Calculated properties

TaNb3P4 (space group Pmm2, #25) | PET-OMAD-S (machine-learned potential) | atomic volume: 15.5 Å3/atom
wurtzite indium monoarsenide (space group P6_3mc, #186) | PBEsol | atomic volume: 28.1 Å3/atom; vs experiment: InAs (F-43m): volume = 27.79 Å³/atom (diffraction)
Ni2Ga (space group P6_3/mmc, #194) | MACE-MPA-0 (machine-learned potential) | atomic volume: 11.9 Å3/atom
Ti3NbN4 (space group Pm-3m) | PBEsol | atomic volume: 9.6 Å3/atom
Sb2Ti2O7 (space group Fd-3m, #227) | r2SCAN | atomic volume: 12.0 Å3/atom
PbCdSeTe (space group R3m) | PBE | atomic volume: 29.2 Å3/atom
wurtzite aluminium antimonide (space group P6_3mc, #186), biaxial ε_∥ = +0.75%, (0001) plane | PBE+D3(BJ) | atomic volume: 29.6 Å3/atom; vs experiment: unstrained AlSb (F-43m): volume = 28.86 Å³/atom (diffraction)
Sr2HfTiO6 (space group C2/m, #12) | PBEsol | atomic volume: 12.6 Å3/atom
ilmenite CdTiO3 (space group R-3) | PBEsol | atomic volume: 11.8 Å3/atom; vs experiment: volume = 11.85 Å³/atom (diffraction)
Ba2TiSnO6 (space group P4/mmm) | PBEsol | atomic volume: 13.3 Å3/atom
elemental gallium (space group I-43d, #220), biaxial ε_∥ = -1%, (111) plane | PBE | atomic volume: 18.8 Å3/atom; vs experiment: unstrained Ga (Cmcm): volume = 18.63 Å³/atom (220 K, diffraction)
Fe3NiP4 (space group Pm, #6) | PET-OMAD-S (machine-learned potential) | atomic volume: 11.2 Å3/atom
PtAg (space group Pm, #6) | PBEsol | atomic volume: 15.6 Å3/atom
Sn2GaNbO6 (space group P4/mmm, #123) | PBE | atomic volume: 12.8 Å3/atom
Ti3Pd3GeSi2 (space group P-62m, #189), biaxial ε_∥ = -3.6%, (0001) plane | r2SCAN | atomic volume: 14.6 Å3/atom
YAu2 (space group P6/mmm, #191), pressurized to 3 GPa | LDA+U | atomic volume: 19.6 Å3/atom
In2Ga2Se3Te (space group P3m1, #156), biaxial ε_∥ = -3%, (0001) plane | PET-OMat-S+D3(BJ) (machine-learned potential) | atomic volume: 27.0 Å3/atom
TaNb2P3 (space group Immm, #71) | PBEsol | atomic volume: 16.0 Å3/atom
ferroelectric orthorhombic zirconium oxide, biaxial ε_∥ = -2.4%, (100) plane | PET-OMat-S (machine-learned potential) | atomic volume: 11.2 Å3/atom; vs experiment: unstrained ZrO2 (Pca21): volume = 11.28 Å³/atom (diffraction)
CdPbP2 (space group R3m, #160) | PET-MAD-S 1.6 (machine-learned potential) | atomic volume: 27.2 Å3/atom
ScOBiS2 (space group P4/nmm) | r2SCAN+D3(BJ) | atomic volume: 19.9 Å3/atom
Ti3MoCN (space group Imm2, #44), +1.5% uniaxial deformation along [010] | PBE | atomic volume: 13.1 Å3/atom
B2NAs (space group P-4m2, #115), biaxial ε_∥ = +0.5%, (110) plane | r2SCAN | atomic volume: 9.6 Å3/atom
NaAsTe2 (space group P4/mbm, #127) | PET-MAD-S 1.6 (machine-learned potential) | atomic volume: 29.4 Å3/atom